Calculated properties

Within DFT (PBE), a neutral Mg vacancy defect in magnesium zinc oxide (Mg2ZnO3) (Immm) (30-site supercell) is found to have a mean outward displacement of first-shell atoms from the defect site of 0.160 Å and a maximum host-atom displacement of 0.200 Å.

Mo3Se5S (Cm) was studied in DFT (LDA), where its calculated bandgap equals 0.67 eV.

Within DFT (PBE), a neutral Si vacancy defect (site 1 of 2) in MoSiC2 (P3m1) (32-site supercell) is found to have a near-Fermi-level density of states (DOS, window half-width ≈ 0.4 eV) of 0.425 states/eV per atom.

The (100) face of BaSeS3 (P21/m) (film thickness 10.9 Å) was studied in DFT (PBEsol), where its avg. NN distance rNN equals 2.395 Å, its height difference between the highest and lowest nuclei in the film equals 9.018 Å and its shortest interatomic contact equals 2.176 Å.

Within DFT (PBE), PVO4 (I-4) is found to have a net magnetization of 0.33 μ_B/atom.

Within DFT (r2SCAN), a neutral Zr vacancy defect in Zr2Y2O7 pyrochlore (44-site supercell) is found to have a total magnetization of the cell of 4 Bohr magnetons and a max. atomic spin moment ms of 0.664 Bohr magnetons.

Within DFT (PBEsol), a (10-10) thin film of scandium silver germanide (ScAgGe) (around 8 Å in thickness, indices relative to the ordered structure's axes, outermost Ag exchanged for Cd) is found to have a work function φ of 4.33 eV.

A Re atom occupying a Mo lattice site in tantalum molybdenum sulfide (TaMoS4) (P-6m2) (1 of 4 replaced) was studied in optB88-vdW (remark: doubtful: it includes the strain energy of another functional's geometry), where its ΔE_sub equals 1.47 eV.

Within DFT (r2SCAN), Ge3C (P-6m2) is found to have a near-Fermi-level density of states (DOS, window half-width ≈ 0.2 eV) of 0.219 states/eV per atom.

Within PBEsol+D3(BJ), In2GaAs2Sb (Imm2) is found to have a calculated bandgap of 0.00 eV.

The (0001) face of Te (P3121) (film thickness 8.0 Å) was studied in PW91+SOC (remark: doubtful: it includes the strain energy of another functional's geometry), where its surface energy γ equals 0.50 J/m².

The (001) surface of CuAl4 (C2/m) (11.9 Å film) was studied in DFT (r2SCAN), where its work function φ equals 4.32 eV.

Substitutional W in body-centered cubic Mo (1 of 32 replaced) was studied in DFT (LDA), where its ΔE_sub equals -0.01 eV.

Within DFT (PBEsol), a neutral Sb-on-Ga antisite (site 4 of 4) in Ga4Al3Sb7 (R3m) (42-atom cell) (remark: doubtful: it relaxed to a cell whose proportions differ from the given one's by over 8%) is found to have a total magnetization of the cell of 0.303 Bohr magnetons and a max. atomic spin moment ms of 0.024 Bohr magnetons.

The (100) face of Fe3Co2Ni intermetallic (Cmmm) (film thickness 7.8 Å) was studied in EAM (force field), where its surface energy γ equals 1.69 J/m².

Within HSE06@PBE, the (110) surface of rock-salt NaBr (Fm-3m) (16.7 Å film) is found to have an IP of 6.82 eV.

A neutral Se vacancy defect (site 1 of 3) in Ga8Te4Se3S (P3m1) (48-site supercell) was studied in r²SCAN+D3(BJ), where its mean outward displacement of first-shell atoms from the defect site equals -0.092 Å and its maximum host-atom displacement equals 0.706 Å.

Within DFT (LDA), a neutral Bi vacancy defect in InGaAsBi (R3m) (28-atom supercell, referenced to the pure elements) (remark: doubtful: it includes the strain energy of another functional's geometry) is found to have a ΔEf of 2.71 eV.

In experiments on CdTe (F-43m), the ionisation energy is 5.8 eV. The (10-10) face of wurtzite CdTe (P63mc) (film thickness 12.1 Å) was studied in PW91, where its IP equals 5.28 eV.

Within DFT (LDA), cobalt nickel silicide (CoNi3Si8) (Pmmm) (remark: doubtful: it includes the strain energy of another functional's geometry) is found to have a formation energy from the elements of -0.52 eV/atom.

In experiments on ZnS (sphalerite, F-43m), the formation enthalpy is -202.9 kJ/mol (298 K). 15R-ZnS (R3m) was studied in PET-OMAD-S (machine-learned potential), where its formation energy from the elements equals -0.83 eV/atom.

The (11-20) face of magnesium indium titanium nitride (MgIn2TiN4) (P-6m2) (film thickness 5.3 Å) was studied in DFT (PBE), where its calculated direct band gap equals 0.354 eV.

In experiments on CuCo2S4 (Fd-3m), the volume is 15.14 Å³/atom (diffraction). Within MACE-MPA-0 (machine-learned potential), CuCo2S4 (Fd-3m) is found to have a cell volume per atom of 15.3 Å³ per atom.

The (010) surface of HfZrO4 (Pc) (5.2 Å film) was studied in hybrid DFT (HSE06) (remark: doubtful: the cells may differ in a second way, such as a distortion that only some of them made, so their differences needn't come from the stated change), where its calculated direct band gap equals 5.488 eV.